Relaxed structures from a DFT study of interstitial W in InAs (F-43m)

They can include metastable forms and reference structures, such as a clean host or a free molecule. Learned potentials proposed many of the starting structures, and made any amorphous part.

A periodic cell (As27In27W), relaxed in DD-RSH-CAM:
55
Lattice="9.1235 0 -9.1235 0 9.1235 -9.1235 9.1235 9.1235 0" pbc="T T T"
In 12.246 12.255 -18.077
In 15.158 15.175 -18.066
As 10.633 10.714 -16.666
As 16.699 16.797 -16.693
As 13.982 13.441 -16.373
In 18.069 15.169 -15.153
In 12.228 9.292 -15.119
In 9.12 12.22 -15.14
As 13.963 11 -13.95
As 16.379 13.444 -13.962
As 10.645 7.591 -13.748
As 7.56 10.676 -13.665
W 13.649 13.636 -13.671
As 10.595 13.772 -13.583
As 13.62 16.742 -13.622
In 9.095 9.082 -12.254
In 15.135 9.296 -12.218
In 18.082 12.248 -12.235
In 6.07 6.11 -12.081
In 12.124 6.122 -12.122
In 12.045 12.084 -12.099
As 10.656 4.486 -10.653
As 7.657 7.521 -10.687
As 10.651 10.516 -10.676
As 13.75 7.595 -10.649
As 4.539 10.698 -10.595
As 16.683 10.704 -10.619
As 7.55 13.725 -10.578
As 13.561 13.73 -10.613
As 10.588 16.812 -10.58
In 9.261 12.242 -9.253
In 6.025 9.014 -9.24
In 9.091 0.108 -9.068
In 9.124 5.976 -9.131
In 2.973 6.168 -9.063
In 12.247 9.098 -9.12
In 15.136 12.21 -9.126
As 8.155 10.117 -8.139
As 10.683 7.531 -7.682
As 7.556 4.562 -7.567
As 13.655 10.674 -7.567
As 10.588 13.729 -7.551
As 4.534 7.666 -7.55
In 6.668 11.568 -6.658
In 3.015 3.082 -6.057
In 6.065 6.12 -6.061
In 12.087 6.126 -6.1
In 6.026 0.007 -6.033
In 9.263 9.005 -6.014
As 4.537 4.604 -4.532
As 7.553 7.67 -4.534
As 10.604 10.701 -4.533
In 2.99 0.063 -2.982
In 6.06 3.079 -3.01
In 9.053 6.176 -2.954

A periodic cell (As27In27W, charge -2), relaxed in DD-RSH-CAM:
55
Lattice="9.1235 0 -9.1235 0 9.1235 -9.1235 9.1235 9.1235 0" pbc="T T T"
In 15.154 15.252 -18.086
As 13.744 13.576 -16.67
As 10.644 10.748 -16.636
As 16.718 16.736 -16.593
In 12.22 9.191 -15.203
In 6.174 9.139 -15.033
In 12.336 14.825 -14.885
As 10.673 7.648 -13.697
As 13.881 10.515 -13.662
As 16.808 13.601 -13.681
As 13.496 16.91 -13.652
As 7.707 10.768 -13.631
As 10.538 13.471 -13.075
In 15.198 15.11 -12.321
In 9.206 9.191 -12.12
W 12.519 14.843 -12.113
In 12.625 12.066 -12.003
As 10.787 16.553 -11.652
As 7.604 7.554 -10.772
As 10.659 4.585 -10.651
As 4.49 10.697 -10.684
As 13.71 7.587 -10.606
As 17.022 10.365 -10.577
As 10.837 10.601 -10.588
As 7.441 13.679 -10.498
As 13.536 13.931 -10.07
In 6.043 9.073 -9.287
In 15.283 11.99 -9.321
In 9.178 12.139 -9.214
In 11.483 15.86 -9.194
In 12.151 3.067 -9.095
In 9.115 6.123 -9.117
In 12.177 8.998 -8.951
In 0.34 8.824 -8.939
As 4.412 7.653 -7.786
As 7.648 10.533 -7.754
As 10.595 13.817 -7.761
As 7.588 4.477 -7.715
As 13.791 10.583 -7.582
As 10.793 7.317 -7.432
In 5.93 6.019 -6.372
In 12.213 12.293 -6.344
In 9.172 8.992 -6.199
In 6.224 12.051 -6.111
In 9.231 3.275 -6.013
In 0.03 6.043 -6.039
As 10.47 10.907 -4.908
As 7.419 7.565 -4.832
As 4.538 4.578 -4.642
In 2.938 0.473 -3.348
In 8.657 5.966 -3.187
In 3.065 6.109 -3.062
In 0.03 2.986 -2.99
In 6.048 3.083 -3.049
In 6.238 9.017 -2.998

A periodic cell (As27In27W, charge +6), relaxed in DD-RSH-CAM:
55
Lattice="9.1235 0 -9.1235 0 9.1235 -9.1235 9.1235 9.1235 0" pbc="T T T"
As 13.732 13.616 -16.756
As 10.745 10.59 -16.724
As 16.744 16.59 -16.737
As 10.685 7.542 -13.67
As 13.752 10.587 -13.733
As 16.774 13.628 -13.712
As 7.635 10.592 -13.604
As 10.789 13.775 -13.569
As 13.613 16.597 -13.579
In 9.207 9.055 -12.176
W 12.195 15.161 -12.166
In 6.393 6.121 -12.15
In 12.213 11.889 -12.149
As 10.783 16.599 -10.75
As 10.673 4.518 -10.664
As 13.682 7.53 -10.675
As 16.731 10.581 -10.748
As 13.612 13.785 -10.748
As 7.689 7.652 -10.557
As 10.634 10.587 -10.604
As 4.651 10.654 -10.583
As 7.609 13.618 -10.623
In 9.184 6.01 -9.163
In 12.191 9.031 -9.181
In 6.157 9.159 -9.077
In 9.163 12.158 -9.127
In 8.987 0.111 -8.98
In 6.239 2.842 -8.996
In 3.087 6.123 -8.843
As 10.589 7.623 -7.653
As 7.616 4.586 -7.617
As 13.619 10.582 -7.623
As 7.644 10.694 -7.594
As 10.652 13.63 -7.583
As 4.676 7.654 -7.545
In 12.197 6.112 -6.353
In 6.259 0.111 -6.241
In 9 2.853 -6.233
In 3.08 3.037 -6.062
In 6.072 6.013 -6.051
In 9.117 9.136 -6.119
In 6.107 12.158 -6.079
In 0.066 6.057 -6.047
In 3.052 9.053 -6.03
As 4.573 4.521 -4.559
As 7.584 7.624 -4.646
As 10.618 10.643 -4.622
In 6.08 3.044 -3.059
In 3.058 6.018 -3.051
In 3.079 0.251 -3.04
In 0.049 3.034 -3.039
In 8.888 6.113 -3.038
In 6.048 9.03 -3.049
In 6.061 6.047 -0.052
In 3.047 3.039 -0.033

A periodic cell (As27In27W, charge -1, net moment 3 μB), relaxed in DD-RSH-CAM with forces of up to 0.19 eV/Å left:
55
Lattice="9.1235 0 -9.1235 0 9.1235 -9.1235 9.1235 9.1235 0" pbc="T T T"
As 10.752 10.516 -16.846
As 13.649 13.664 -16.755
As 16.675 16.729 -16.722
In 9.161 11.896 -15.38
In 14.988 18.033 -15.156
As 10.63 7.641 -13.733
As 7.25 10.607 -13.69
As 13.713 10.636 -13.675
As 10.582 13.464 -13.719
As 16.714 13.687 -13.74
As 13.477 16.508 -13.678
In 9.128 9.305 -12.306
In 9.07 15.052 -12.254
In 15.168 15.172 -12.188
In 12.054 18.113 -12.159
In 15.243 9.176 -12.101
In 12.251 12.207 -12.123
In 5.932 12.103 -12.021
As 10.68 4.559 -10.795
As 7.575 7.722 -10.846
As 16.833 10.686 -10.678
As 10.565 16.545 -10.656
As 13.69 7.651 -10.628
As 4.412 10.531 -10.622
As 10.691 10.657 -10.649
As 7.551 13.63 -10.633
As 13.846 13.607 -10.558
In 9.079 6.141 -9.406
In 12.128 3.065 -9.181
In 6.075 9.096 -9.176
In 12.193 15.098 -9.155
In 9.109 18.181 -9.165
In 15.185 6.077 -9.134
In 9.116 12.128 -9.137
In 6.561 3.238 -9.033
In 12.252 9.224 -9.044
As 4.527 7.584 -7.671
As 10.628 7.58 -7.744
As 7.583 10.594 -7.628
As 10.629 13.645 -7.604
As 13.784 10.739 -7.457
As 8.15 5.135 -7.179
W 6.481 3.251 -6.362
In 11.959 5.948 -6.158
In 9.05 8.958 -6.16
In 6.028 6.193 -6.094
In 3.103 9.108 -6.092
In 6.07 12.143 -6.119
In 9.12 15.217 -6.127
In 12.037 12.047 -6.047
As 4.556 4.465 -4.62
As 10.545 10.48 -4.596
As 7.543 7.592 -4.487
In 9.151 12.145 -3.159
In 3.105 6.147 -3.119

A periodic cell (As27In27W, charge +5, net moment 1 μB), relaxed in DD-RSH-CAM:
55
Lattice="9.1235 0 -9.1235 0 9.1235 -9.1235 9.1235 9.1235 0" pbc="T T T"
As 13.732 13.614 -16.763
As 10.731 10.617 -16.713
As 16.748 16.625 -16.735
As 10.68 7.551 -13.674
As 13.748 10.579 -13.732
As 16.778 13.625 -13.712
As 7.649 10.622 -13.624
As 10.78 13.734 -13.579
As 13.633 16.573 -13.619
In 6.359 6.106 -12.163
In 9.183 9.061 -12.182
In 12.201 11.885 -12.158
W 12.193 15.154 -12.168
As 13.609 13.732 -10.754
As 10.675 4.525 -10.662
As 13.691 7.544 -10.667
As 16.729 10.609 -10.721
As 10.744 16.575 -10.726
As 7.672 7.634 -10.575
As 4.633 10.634 -10.601
As 10.631 10.579 -10.606
As 7.601 13.614 -10.623
In 9.177 6.018 -9.159
In 12.201 9.049 -9.162
In 6.147 9.147 -9.087
In 9.16 12.153 -9.126
In 9.017 0.123 -8.995
In 6.205 2.928 -9.027
In 3.078 6.108 -8.876
As 7.627 4.586 -7.608
As 4.662 7.636 -7.558
As 10.6 7.619 -7.648
As 13.643 10.608 -7.625
As 7.641 10.677 -7.595
As 10.654 13.627 -7.58
In 12.201 6.1 -6.338
In 6.245 0.123 -6.215
In 9.068 2.95 -6.172
In 3.08 3.028 -6.059
In 6.079 6.018 -6.056
In 0.057 6.062 -6.057
In 3.047 9.058 -6.051
In 9.126 9.13 -6.109
In 6.105 12.153 -6.08
As 4.575 4.527 -4.557
As 7.591 7.618 -4.632
As 10.634 10.63 -4.604
In 6.078 3.03 -3.059
In 3.075 0.18 -3.04
In 0.051 3.027 -3.036
In 3.061 6.032 -3.048
In 8.906 6.099 -3.032
In 6.069 9.048 -3.038
In 3.048 3.027 -0.036
In 6.074 6.056 -0.039

A periodic cell (As27In27W, charge +4), relaxed in DD-RSH-CAM:
55
Lattice="9.1235 0 -9.1235 0 9.1235 -9.1235 9.1235 9.1235 0" pbc="T T T"
As 13.706 13.658 -16.753
As 10.687 10.687 -16.692
As 16.721 16.717 -16.718
In 9.127 6.113 -15.18
In 12.129 9.103 -15.186
In 15.197 12.182 -15.196
As 10.64 7.598 -13.668
As 13.719 10.6 -13.724
As 16.745 13.66 -13.702
As 7.617 10.683 -13.625
As 13.62 16.596 -13.637
As 10.759 13.75 -13.55
In 6.284 6.12 -12.16
In 12.154 6.096 -12.153
In 9.122 9.101 -12.177
In 12.16 11.901 -12.156
W 12.152 15.193 -12.154
In 9.143 3.064 -12.144
In 15.189 9.106 -12.132
As 13.548 13.729 -10.761
As 16.698 10.678 -10.679
As 10.664 16.589 -10.685
As 10.646 4.575 -10.649
As 7.62 7.648 -10.581
As 13.671 7.599 -10.643
As 10.591 10.6 -10.594
As 4.578 10.653 -10.603
As 7.556 13.65 -10.605
In 12.144 3.065 -9.147
In 9.13 6.056 -9.138
In 15.187 6.116 -9.127
In 12.178 9.102 -9.126
In 6.095 9.161 -9.089
In 9.118 12.18 -9.114
In 9.035 0.168 -9.015
In 6.132 3.033 -9.041
In 3.021 6.118 -8.891
As 7.592 4.618 -7.588
As 4.602 7.649 -7.563
As 10.576 7.647 -7.63
As 7.597 10.686 -7.591
As 13.625 10.67 -7.605
As 10.607 13.654 -7.556
In 12.172 6.128 -6.304
In 6.174 0.163 -6.158
In 9.068 3.049 -6.121
In 9.098 9.159 -6.089
In 3.043 3.058 -6.033
In 6.045 6.061 -6.049
As 7.56 7.646 -4.607
As 10.608 10.651 -4.571
As 4.537 4.574 -4.536
In 3.03 0.149 -3.02
In 6.036 3.058 -3.043
In 8.882 6.118 -3.017

A periodic cell (As27In27W, charge +4, net moment 2 μB), relaxed in DD-RSH-CAM:
55
Lattice="9.1235 0 -9.1235 0 9.1235 -9.1235 9.1235 9.1235 0" pbc="T T T"
As 13.709 13.652 -16.766
As 10.693 10.669 -16.697
As 16.717 16.682 -16.717
In 9.133 6.094 -15.161
In 12.142 9.104 -15.164
In 15.194 12.176 -15.202
As 10.64 7.597 -13.664
As 13.708 10.622 -13.707
As 16.732 13.66 -13.698
As 7.613 10.667 -13.624
As 10.72 13.76 -13.618
As 13.601 16.621 -13.647
In 6.268 6.117 -12.156
In 12.155 6.09 -12.154
In 9.136 9.103 -12.165
In 12.159 11.975 -12.153
W 12.155 15.213 -12.151
In 9.136 3.07 -12.144
In 15.174 9.103 -12.145
As 16.698 10.661 -10.682
As 13.591 13.752 -10.69
As 10.691 16.623 -10.667
As 10.643 4.572 -10.649
As 7.62 7.65 -10.588
As 13.67 7.598 -10.647
As 10.602 10.623 -10.607
As 4.588 10.658 -10.604
As 7.573 13.655 -10.611
In 12.148 3.066 -9.153
In 9.135 6.07 -9.149
In 15.179 6.096 -9.148
In 12.165 9.102 -9.146
In 6.093 9.153 -9.085
In 9.118 12.175 -9.107
In 9.013 0.149 -8.997
In 6.142 3.005 -9.029
In 3.034 6.101 -8.875
As 7.593 4.626 -7.59
As 10.579 7.65 -7.645
As 7.596 10.678 -7.59
As 13.614 10.658 -7.606
As 4.603 7.654 -7.543
As 10.602 13.652 -7.546
In 12.153 6.1 -6.315
In 6.186 0.148 -6.181
In 9.055 3.02 -6.138
In 9.097 9.148 -6.094
In 3.036 3.063 -6.029
In 6.045 6.07 -6.038
As 7.563 7.645 -4.599
As 10.597 10.656 -4.575
As 4.54 4.57 -4.537
In 3.031 0.174 -3.025
In 6.046 3.068 -3.04
In 8.913 6.119 -3.021

A periodic cell (As27In27W, charge +2), relaxed in DD-RSH-CAM:
55
Lattice="9.1235 0 -9.1235 0 9.1235 -9.1235 9.1235 9.1235 0" pbc="T T T"
As 10.607 10.633 -16.786
As 13.634 13.659 -16.806
As 16.654 16.69 -16.819
In 9.277 12.105 -15.086
As 10.59 7.543 -13.772
As 13.602 10.637 -13.773
As 16.644 13.669 -13.786
As 7.588 10.642 -13.736
As 10.697 13.773 -13.664
As 13.693 16.738 -13.706
In 9.102 9.088 -12.254
In 6.125 6.106 -12.215
In 15.021 9.066 -12.237
In 12.16 12.194 -12.21
As 13.565 7.437 -10.788
As 10.525 4.453 -10.722
As 7.602 7.613 -10.67
As 4.536 10.642 -10.697
As 10.607 10.648 -10.745
As 7.55 13.662 -10.718
As 10.644 16.736 -10.675
As 16.582 10.629 -10.632
As 13.749 13.648 -10.626
W 14.322 11.281 -10.03
In 12.128 9.068 -9.318
In 9.296 6.231 -9.234
In 6.052 9.131 -9.18
In 9.063 12.137 -9.216
In 12.126 15.209 -9.133
In 6.712 3.627 -8.546
As 13.737 10.62 -7.767
As 4.554 7.594 -7.656
As 7.564 10.638 -7.67
As 10.569 13.666 -7.709
As 10.733 7.692 -7.604
As 8.113 5.088 -7.119
In 2.973 9.077 -6.157
In 6.018 12.138 -6.171
In 12.059 12.121 -6.241
In 9.056 15.19 -6.175
In 12.218 6.091 -6.129
In 15.225 9.102 -6.128
In 9.085 9.156 -6.148
In 5.993 6.23 -5.948
As 4.513 4.456 -4.703
As 10.622 10.626 -4.618
As 7.62 7.692 -4.503
In 2.92 5.915 -3.187
In 8.992 12.117 -3.183
In 6.042 3.026 -3.107
In 12.154 9.126 -3.082
In 9.098 6.086 -3.024
In 2.998 3.024 -0.069
In 6.022 6.046 -0.083
In 9.084 9.092 -0.024

A periodic cell (As27In27W, charge +2, net moment 2 μB), relaxed in DD-RSH-CAM with forces of up to 0.10 eV/Å left:
55
Lattice="9.1235 0 -9.1235 0 9.1235 -9.1235 9.1235 9.1235 0" pbc="T T T"
As 10.603 10.627 -16.794
As 13.636 13.659 -16.799
As 16.658 16.68 -16.821
In 9.267 12.091 -15.095
As 10.592 7.559 -13.768
As 13.628 10.627 -13.761
As 16.669 13.657 -13.789
As 7.573 10.633 -13.747
As 10.691 13.761 -13.667
As 13.688 16.741 -13.715
In 9.091 9.09 -12.249
In 12.129 12.163 -12.235
In 15.233 15.194 -12.239
As 10.581 4.506 -10.713
As 13.613 7.524 -10.748
As 7.577 7.598 -10.691
As 4.536 10.641 -10.698
As 10.607 10.631 -10.725
As 16.631 10.633 -10.709
As 7.56 13.66 -10.717
As 10.638 16.737 -10.676
As 13.723 13.639 -10.645
W 14.293 11.262 -10.049
In 9.256 6.218 -9.24
In 6.051 9.124 -9.184
In 12.106 9.06 -9.238
In 9.069 12.136 -9.209
In 12.119 15.187 -9.137
In 6.671 3.635 -8.583
As 4.54 7.593 -7.668
As 7.562 10.635 -7.674
As 13.65 10.628 -7.718
As 10.573 13.657 -7.689
As 10.685 7.654 -7.601
As 8.094 5.047 -7.142
In 2.982 9.085 -6.156
In 15.217 9.093 -6.153
In 6.024 12.136 -6.168
In 12.085 12.167 -6.177
In 9.07 15.189 -6.167
In 12.21 6.093 -6.132
In 9.084 9.161 -6.148
In 5.989 6.212 -5.988
As 4.523 4.504 -4.652
As 7.625 7.65 -4.556
As 10.619 10.633 -4.611
In 2.961 5.996 -3.151
In 6.048 3.022 -3.103
In 5.993 9.064 -3.132
In 12.149 9.131 -3.083
In 9.053 12.169 -3.148
In 9.096 6.091 -3.031
In 3.003 3.021 -0.064
In 6.023 6.038 -0.085
In 9.069 9.09 -0.027

A periodic cell (As27In27W, charge +1, net moment 1 μB), relaxed in DD-RSH-CAM:
55
Lattice="9.1235 0 -9.1235 0 9.1235 -9.1235 9.1235 9.1235 0" pbc="T T T"
As 10.589 10.549 -16.739
As 13.68 13.691 -16.71
As 16.766 16.725 -16.694
In 6.136 9.036 -15.145
As 10.54 13.624 -13.805
As 10.676 7.608 -13.678
As 13.674 10.625 -13.738
As 16.741 13.679 -13.702
As 13.637 16.715 -13.698
As 7.195 10.865 -13.572
In 9.096 9.265 -12.315
In 12.108 12.159 -12.283
In 15.218 15.219 -12.209
In 3.031 9.099 -12.13
In 5.969 11.996 -11.528
As 7.606 7.687 -10.754
As 16.75 10.559 -10.796
As 13.608 13.704 -10.778
As 10.72 4.572 -10.742
As 13.731 7.602 -10.683
As 10.626 10.676 -10.704
As 10.562 16.641 -10.731
As 7.639 13.705 -10.496
As 4.351 10.437 -10.292
In 15.272 12.219 -9.461
In 9.28 6.267 -9.312
In 12.201 9.191 -9.236
In 12.122 15.19 -9.188
In 15.193 6.128 -9.069
In 9.181 12.139 -9.063
In 12.043 3.094 -9.005
In 6.139 9.009 -9.014
As 7.698 4.532 -7.903
As 4.517 7.509 -7.61
As 10.721 7.675 -7.645
As 7.62 10.626 -7.581
As 13.846 10.732 -7.583
As 10.694 13.679 -7.571
W 6.21 3.123 -6.356
In 9.055 2.922 -6.181
In 6.018 5.959 -6.197
In 0.042 6.076 -6.06
In 12.12 6.065 -6.104
In 3.049 9.09 -6.116
In 9.123 9.075 -6.096
In 6.087 12.161 -6.089
In 3.029 3.084 -6
As 7.555 7.484 -4.69
As 10.664 10.585 -4.581
As 4.83 4.185 -4.421
In 3.195 6.064 -3.159
In 6.084 9.052 -3.174
In 9.032 5.981 -3.121
In 9.165 12.159 -3.092
In 9.097 9.079 -0.07

A periodic cell (As27In27W, charge +1, net moment 5 μB), relaxed in DD-RSH-CAM with forces of up to 0.15 eV/Å left:
55
Lattice="9.1235 0 -9.1235 0 9.1235 -9.1235 9.1235 9.1235 0" pbc="T T T"
As 10.641 10.615 -16.763
As 13.682 13.654 -16.743
As 16.719 16.695 -16.748
In 9.191 12.156 -15.246
In 12.164 15.165 -15.227
In 15.182 18.141 -15.204
As 10.646 7.58 -13.741
As 7.574 10.604 -13.678
As 13.681 10.619 -13.706
As 10.642 13.67 -13.692
As 16.715 13.656 -13.711
As 13.649 16.681 -13.677
In 9.17 9.084 -12.171
In 12.173 12.146 -12.194
In 9.113 15.174 -12.176
In 15.204 15.17 -12.191
In 12.135 18.205 -12.163
In 6.056 12.125 -12.095
As 10.677 4.517 -10.704
As 7.583 7.597 -10.692
As 13.714 7.583 -10.668
As 10.646 10.644 -10.666
As 16.734 10.621 -10.668
As 7.6 13.663 -10.651
As 13.668 13.675 -10.67
As 4.529 10.587 -10.642
As 10.615 16.691 -10.646
In 9.241 6.164 -9.26
In 12.155 9.09 -9.183
In 15.225 12.168 -9.212
In 6.083 9.097 -9.135
In 3.043 12.144 -9.135
In 9.105 12.134 -9.134
In 6.077 15.172 -9.13
In 12.148 15.176 -9.142
As 7.683 4.666 -7.704
As 4.535 7.586 -7.642
As 10.669 7.6 -7.604
As 7.592 10.613 -7.62
As 13.664 10.616 -7.595
As 10.62 13.666 -7.632
W 6.231 3.107 -6.239
In 6.086 6.151 -6.117
In 3.044 9.118 -6.113
In 9.106 9.097 -6.106
In 6.075 12.135 -6.101
In 12.066 12.128 -6.087
In 9.105 15.175 -6.104
As 4.556 4.514 -4.587
As 7.61 7.585 -4.562
As 10.614 10.59 -4.558
In 3.043 6.106 -3.064
In 6.088 9.118 -3.066
In 9.108 12.147 -3.071
In 9.104 9.103 -0.011

A periodic cell (As27In27W, charge +3, net moment 1 μB), relaxed in DD-RSH-CAM:
55
Lattice="9.1235 0 -9.1235 0 9.1235 -9.1235 9.1235 9.1235 0" pbc="T T T"
As 10.686 10.702 -16.684
As 13.71 13.668 -16.738
As 16.717 16.771 -16.714
In 9.107 6.122 -15.199
In 15.189 12.162 -15.187
As 10.63 7.59 -13.674
As 13.737 10.527 -13.742
As 16.729 13.675 -13.705
As 13.66 16.653 -13.685
As 7.627 10.705 -13.63
As 10.83 13.714 -13.475
In 9.086 9.077 -12.182
In 12.144 11.788 -12.163
In 9.131 3.08 -12.147
In 6.214 6.083 -12.141
In 12.155 6.098 -12.15
W 12.158 15.358 -12.15
As 13.47 13.691 -10.842
As 16.687 10.7 -10.673
As 10.64 4.583 -10.641
As 7.592 7.619 -10.593
As 13.679 7.592 -10.631
As 10.567 10.525 -10.569
As 4.584 10.678 -10.605
As 7.576 13.669 -10.6
As 10.625 16.655 -10.649
In 6.081 3.083 -9.092
In 12.152 3.078 -9.137
In 9.118 6.063 -9.123
In 15.206 6.123 -9.107
In 12.184 9.076 -9.088
In 6.087 9.155 -9.098
In 9.124 12.163 -9.118
In 9.053 0.188 -9.034
In 3.046 6.081 -8.97
As 7.595 4.586 -7.587
As 4.591 7.62 -7.591
As 10.592 7.616 -7.598
As 7.598 10.671 -7.588
As 13.625 10.698 -7.616
As 10.603 13.677 -7.578
In 12.146 6.076 -6.23
In 6.147 0.191 -6.137
In 9.122 3.09 -6.073
In 6.06 6.065 -6.063
In 3.001 9.074 -6.094
In 9.109 9.15 -6.077
In 3.031 3.082 -6.048
As 7.586 7.619 -4.593
As 10.609 10.677 -4.572
As 4.541 4.584 -4.542
In 3.039 0.172 -3.026
In 6.053 3.08 -3.038
In 8.957 6.081 -3.04
In 6.097 9.082 -3

A periodic cell (As27In27W, charge +3, net moment 3 μB), relaxed in DD-RSH-CAM:
55
Lattice="9.1235 0 -9.1235 0 9.1235 -9.1235 9.1235 9.1235 0" pbc="T T T"
As 10.684 10.685 -16.689
As 13.707 13.666 -16.733
As 16.715 16.728 -16.716
In 9.12 6.101 -15.188
In 15.193 12.156 -15.192
As 10.633 7.591 -13.673
As 13.716 10.567 -13.72
As 16.729 13.67 -13.708
As 13.66 16.696 -13.68
As 7.623 10.688 -13.626
As 10.746 13.704 -13.561
In 9.13 3.082 -12.154
In 12.155 6.092 -12.152
In 9.109 9.084 -12.169
In 12.148 11.898 -12.16
In 6.218 6.08 -12.147
W 12.168 15.348 -12.139
As 16.69 10.682 -10.681
As 13.561 13.68 -10.749
As 10.64 4.576 -10.641
As 7.601 7.621 -10.602
As 13.676 7.592 -10.634
As 10.588 10.567 -10.592
As 4.587 10.678 -10.599
As 7.576 13.667 -10.6
As 10.63 16.696 -10.647
In 6.112 3.048 -9.065
In 12.155 3.081 -9.133
In 9.128 6.077 -9.134
In 15.189 6.101 -9.119
In 6.087 9.142 -9.097
In 12.169 9.085 -9.113
In 9.117 12.156 -9.114
In 9.032 0.16 -9.021
In 3.039 6.084 -8.963
As 7.596 4.607 -7.588
As 4.584 7.623 -7.58
As 10.598 7.62 -7.609
As 7.596 10.658 -7.589
As 13.624 10.679 -7.614
As 10.602 13.671 -7.579
In 6.165 0.161 -6.153
In 12.15 6.081 -6.228
In 3.029 3.083 -6.052
In 9.092 3.06 -6.099
In 6.052 6.078 -6.053
In 3.013 9.084 -6.072
In 9.105 9.137 -6.081
As 7.579 7.62 -4.585
As 10.602 10.677 -4.581
As 4.543 4.576 -4.543
In 3.036 0.197 -3.027
In 6.055 3.082 -3.03
In 8.961 6.078 -3.036
In 6.073 9.086 -3.016
